HSE06 gives Ti3V2WRh3Ga3 (Imm2, No. 44) a formation energy of -0.73 eV/atom. PBEsol+DMFT predicts that KSrRhH6 (F-43m, No. 216) ((110) biaxial strain, ε = +3%) has a largest lasting moment of a d shell in the paramagnet of 0.029 μB and a largest instantaneous moment of a d shell of 1.054 μB. PBEsol gives CaFe3ZnAl (P2/m) a longitudinal speed of sound in a polycrystal of 5.724 km/s, a transverse speed of sound in a polycrystal of 3.342 km/s and an elastic Debye temperature of 446.7 K. mBEEF gives MgAl5 (P-6m2, No. 187) a volume of 17.1 Å³/atom. WC gives Co2LiSn (Fm-3m, No. 225) a density of states within about 0.2 eV of the Fermi level of 0.776 states/eV per atom and a mean Fermi velocity of 3.105 10⁵ m/s. PBEsol predicts that CaCu2Te2 (P-3m1) has a lowest optical phonon at the zone centre (negative if imaginary) of 30.79 cm⁻¹. v2-sregTM gives La3SbBi2 (Immm) a density of states within about 0.4 eV of the Fermi level of 0.171 states/eV per atom. r²SCAN predicts that Te (P3_121, No. 152) (under an applied pressure of 1.5 GPa) has a shear modulus (Hill average) of 18.64 GPa, a Young's modulus (Hill average) of 46.31 GPa, an elastic constant C11 of 41.39 GPa, an elastic constant C12 of 11.71 GPa and an elastic constant C13 of 28.68 GPa. In the lab, Te (A8, P3121) at ambient pressure shows a Young's modulus of 41.2 GPa. In the lab, Te (P3121) at ambient pressure shows a C12 of 9 GPa (single crystal, 293 K, ultrasonic) and a C13 of 25 GPa (single crystal, 295 K, sound velocity). In the lab, Te (trigonal, P3121) at ambient pressure shows a shear modulus of 15.5 GPa (polycrystal, 293 K) and a C11 of 32.7 GPa (single crystal). HSE06 predicts that SrBePH (P3m1) (on the lattice of CaBePH) has a calculated band gap of 1.91 eV. r²SCAN gives Sc4In3GaO12 (P-1, No. 2) a lowest optical phonon at the zone centre (negative if imaginary) of -98.51 cm⁻¹, a mean electronic relative permittivity of 4.499 and a long-wavelength refractive index (mean over directions) of 2.121. PET-OMAD-S (machine-learned potential) predicts that Ti2AgB2 (Cmmm) has a lowest optical phonon at the zone centre (negative if imaginary) of 146.2 cm⁻¹. r²SCAN+D3(BJ) predicts that HfSeTe (P3m1, No. 156) ((0001) biaxial strain, ε = +2%) has a calculated smallest direct gap of 1.059 eV. PBEsol gives CdBe3S2Te2 (Pm) a transverse speed of sound in a polycrystal of 2.694 km/s and an elastic Debye temperature of 326.4 K. PBEsol gives In2GaAlAs3P (Cm, No. 8) ((001) biaxial strain, ε = -1%) a calculated band gap of 0.47 eV. r²SCAN gives LiYS2 (I41/amd) a static dielectric constant of 22.2. r²SCAN predicts that Ba4N2HI (R-3m, No. 166) has a mean electron effective mass of 0.75 m_e. HSE06+D3(BJ) gives Bi2OS2 (C2/m, No. 12) a calculated smallest direct gap of 2.056 eV. In experiments on Bi2OS2 (tetragonal layered, CeOBiS2 type, P4/nmm), the band gap is 0.99 eV (powder, diffuse reflectance). SevenNet-0 (machine-learned potential) predicts that Zn3Sc2Os (P4/mmm, No. 123) (using the Mg3Sc2Os cell parameters) (remark: without LO-TO splitting) has a highest zone-center phonon frequency of 191 cm-1. PBEsol predicts that Ca3In2Al (P4/mmm, No. 123) has a volume of 26.4 Å³/atom. r²SCAN gives CaPdAlSi2 (I-4m2) (+3.6% biaxial strain in the (100) plane) (remark: without LO-TO splitting) a highest zone-center phonon frequency of 381 cm-1. PBEsol predicts that Ag3Te2 (P4mm, No. 99) has a density of states within about 0.2 eV of the Fermi level of 0.458 states/eV per atom, a shear modulus (Hill average) of 12.64 GPa, a Young's modulus (Hill average) of 35.25 GPa, an elastic constant C11 of 76.81 GPa, an elastic constant C12 of 39.44 GPa and an elastic constant C13 of 45.88 GPa. BLYP gives ordered Al0.75In0.25As (P-43m, No. 215) (under an applied pressure of 1.5 GPa) a volume of 25.3 Å³/atom. vdW-DF3-opt2 predicts that BeCd3Te3S (Cm, No. 8) (remark: doubtful: it includes the strain energy of another functional's geometry) has a formation energy of -0.48 eV/atom. SevenNet-l3i5 (machine-learned potential) predicts that BeZnB (F-43m, No. 216) has a lowest optical phonon at the zone centre (negative if imaginary) of 331.4 cm⁻¹. HSE06 gives hcp Au (P63/mmc) (remark: doubtful) a mean Fermi velocity of 14.27 10⁵ m/s. HSE06+D3 gives Br2ICl (C2/m, No. 12) a calculated band gap of 2.26 eV. HSE06 gives InSnIBr2 (C2/m, No. 12) a density of 4.250 g/cm³, a mean distance to the nearest neighbour of 2.961 Å, a lattice constant a of 15.07 Å, a lattice constant b of 4.545 Å, a lattice constant c of 12.81 Å and a β of the conventional cell of 112.1 °. EAM (force field) predicts that TaMo3Au2 (Amm2) (remark: doubtful: it relaxed to a cell whose proportions differ from the given one's by over 8%) has an elastic Debye temperature of 257.7 K. PBEsol predicts that B2NP (Pmn2_1, No. 31) (under uniaxial strain of -2.25% in the [010] direction, other dimensions fixed) has an energy relative to the unstrained cell of 8.535 meV/atom and a uniaxial stress, positive in tension of -14.19 GPa. HSE06 predicts that Li3Nb2BiO9 (P-3m1, No. 164) has a volume of 12.6 Å³/atom. optB88-vdW gives Hf3GeSn2 (P3m1, No. 156) a volume of 25.6 Å³/atom. AM05 gives B2CO (I-42d) a calculated band gap of 2.79 eV.